First-principles data

We ran GGA-PBE on pyrite-type PdS2 and found that its unit cell dimension a is 5.955 Å.
When CdPbSSe in #160 is calculated with GGA-PBEsol, the V/N is 24.0 Å³/atom.
We ran GGA-PBE on the (001) surface plane of GeSi2 in #12 (H-passivated thin film, t = 10.1 Å) and found that its ionization potential (IP) is 4.91 eV.
When the (100) surface plane of PtSi2Zr in #31 (4.1 Å slab) is calculated with DFT-LDA, the E_vac − EF is 4.71 eV.
We ran PBE+D3(BJ) on a freestanding sheet of SeZn in #129 (1L) and found that its CBM depth below vacuum is 3.57 eV. As measured, SeZn (F-43m) has an electron affinity of 3.9 eV.
When the (100) surface plane of PdPt in #12 (9.1 Å slab) is calculated with GGA-PBE, the surface energy σ is 1.45 J m-2.
When CoFe in #187 is calculated with GGA-PBEsol, the net magnetic moment μ is 2.02 μB/atom. In the lab, Fe0.5Co0.5 (Pm-3m) shows a saturation moment per atom of 2.42 μB (magnetization).
When a (10-10) film of MgO (about 12 Å thick, with Ni for the outermost Mg) is calculated with GGA-PBEsol, the E_vac − EF is 5.55 eV.